First-principles data

PBE predicts that AlGa2LuO6 (space group No. 146) has a volume of 10.5 Å³ per atom.

PBE+U predicts that Fe6O7Rb2 (space group No. 58) has a largest spin moment on one atom of 3.700 μB.

r²SCAN predicts that LiBi (space group P4/mmm) has an elastic constant C13 of 19.13 GPa, an elastic constant C33 of 50.91 GPa, an elastic constant C44 of 6.03 GPa, a Poisson's ratio (Hill average) of 0.334, a longitudinal speed of sound in a polycrystal of 2.761 km/s and a transverse speed of sound in a polycrystal of 1.378 km/s.

PBEsol gives Y6ScAlN8 (space group P2/m) (+1.5% uniaxial strain along [100], other dimensions held) a mean distance to the nearest neighbour of 2.343 Å, a shortest distance from Sc to its first shell of neighbours of 2.281 Å and a longest distance from Sc to its first shell of neighbours of 2.353 Å.

r²SCAN gives AuO6Ti2Y (space group No. 31) a volume of 11.9 Å³ per atom.

SevenNet-l3i5 (machine-learned potential) predicts that TiSiO4 (space group P2) has an energy of formation of -2.89 eV per atom.

PET-MAD-S 1.6 (machine-learned potential) gives Ge4WZr (space group No. 3) (+1.5% equibiaxial strain in (001), other strain components zero) an energy relative to the unstrained cell of 7.624 meV/atom and a mean in-plane stress, positive in tension of 4.757 GPa.

PBE predicts that GaScN2 (space group Pmc21) (on the lattice of GaAlN2) has a mean distance to the nearest neighbour of 1.902 Å and a mean distance from the Sc site to its 4 nearest neighbours of 1.998 Å.

PBEsol gives Sc3GaN4 (space group C2/m) a volume of 10.8 Å³ per atom.

Experiment gives Zr2Fe (I4/mcm) a volume of 19.01 Å³/atom (diffraction). LDA predicts that Zr2Fe (space group I4/mcm) has a volume of 17.5 Å³ per atom.

LDA predicts that CoCuIn (space group P3m1) has a lattice constant a of 4.194 Å, a lattice constant c of 5.204 Å, a density of 9.943 g/cm³, a mean distance to the nearest neighbour of 2.535 Å, a shortest distance from Co to its first shell of neighbours of 2.542 Å and a longest distance from Co to its first shell of neighbours of 3.012 Å.

PET-OMat-S (machine-learned potential) predicts that Cl2CrF6V (space group No. 225) has a shear modulus (Hill average) of 19.49 GPa, a Young's modulus (Hill average) of 54.96 GPa, an elastic constant C11 of 135.3 GPa, an elastic constant C12 of 84.93 GPa and an elastic constant C44 of 16.40 GPa.

GLLB-SC predicts that Al7N8Y (space group No. 65) has a hole mass (harmonic mean over directions) of 0.624 m_e.

PBEsol gives GeNi4Si (space group No. 31) (uniaxial [010] strain of +1%) a lattice constant a of 3.730 Å, a lattice constant b of 5.046 Å, a lattice constant c of 7.073 Å, a density of 8.371 g/cm³, a mean distance to the nearest neighbour of 2.324 Å and a shortest distance from Ge to its first shell of neighbours of 2.321 Å.

MACE-MPA-0 (machine-learned potential) gives MoSnSi (space group P3212) (-3% biaxial strain in the (0001) plane) a lowest optical phonon at the zone centre (negative if imaginary) of 72.73 cm⁻¹.

PET-OMAD-S (machine-learned potential) predicts that GeTe2Zn (space group No. 140) has a lowest optical phonon at the zone centre (negative if imaginary) of -59.05 cm⁻¹.

r2SCAN+rVV10 predicts that Pb2BiTaO6 (space group Pmm2) (at 6 GPa) has a calculated band gap of 1.14 eV.

PBEsol predicts that CoCuGaSb (space group No. 26) (ε_biax = -2% in the (001) plane) has a volume of 15.0 Å³ per atom.

PET-OMat-S (machine-learned potential) gives A15 Nb3Ge (space group Pm-3n) (+1% biaxial strain in the (110) plane) an energy relative to the unstrained cell of 2.510 meV/atom and a mean in-plane stress, positive in tension of 2.288 GPa.

PBE predicts that BrCl2CsPb (space group No. 123) (uniaxial [100] strain of -3%) has a volume of 39.3 Å³ per atom.

Experimentally, unstrained CuInS2 (I-42d) has a volume of 21.20 Å³/atom (diffraction). PBE predicts that roquesite (CuInS2) (ε_biax = -3% in the (100) plane) has a volume of 21.4 Å³ per atom.

EAM (force field) predicts that PtCu2 (space group P-3m1) has a lowest optical phonon at the zone centre (negative if imaginary) of 69.83 cm⁻¹.

r²SCAN predicts that Al2Au3Cu2Sn2 (space group No. 156) (remark: doubtful: it includes the strain energy of another functional's geometry) has an energy of formation of -0.09 eV per atom.

PBE predicts that AuInSn3 (space group No. 9) (ε_biax = +1% in the (100) plane) has a lattice constant a of 12.06 Å, a lattice constant b of 6.788 Å, a lattice constant c of 6.457 Å, a density of 8.392 g/cm³, a mean distance to the nearest neighbour of 2.910 Å and a shortest distance from Au to its first shell of neighbours of 2.892 Å.

rev-vdW-DF2 predicts that AlB3N3P (space group No. 44) (P = 3 GPa) has a lattice constant a of 5.694 Å, a lattice constant b of 6.085 Å, a lattice constant c of 4.944 Å, a density of 2.567 g/cm³, a mean distance to the nearest neighbour of 1.546 Å and a shortest distance from N to its first shell of neighbours of 1.443 Å.

vdW-DF2 gives Al3As2InPSb (space group No. 38) a calculated band gap of 0.15 eV.

r²SCAN gives BInN2 (space group No. 8) a calculated smallest direct gap of 0.444 eV.

PET-OMat-S (machine-learned potential) gives MgY2S4 (space group P-6m2) a volume of 28.3 Å³ per atom.

PBE gives Ge5Sn7 (space group No. 156) a lowest optical phonon at the zone centre (negative if imaginary) of 25.60 cm⁻¹.

PET-OMat-S (machine-learned potential) gives MgCd3S4 (space group Amm2) (-4.5% uniaxial strain along [001]) an energy relative to the unstrained cell of 4.276 meV/atom and a uniaxial stress, positive in tension of -1.122 GPa.

r²SCAN gives ZrN (space group P63/mmc) (-1.5% biaxial strain in the (11-20) plane) a density of states within about 0.2 eV of the Fermi level of 0.247 states/eV per atom, an energy relative to the unstrained cell of 10.19 meV/atom and a mean in-plane stress, positive in tension of -9.024 GPa.

In the lab, BrNa (Fm-3m) shows a density of 3.2 g/cm³ (NaCl structure) and a = 5.96 Å (rock-salt (B1), 298 K). PBE predicts that rock-salt BrNa has a density of 3.107 g/cm³, a mean distance to the nearest neighbour of 3.018 Å, a lattice constant a of 6.036 Å and a shortest distance from Na to another atom of 3.018 Å.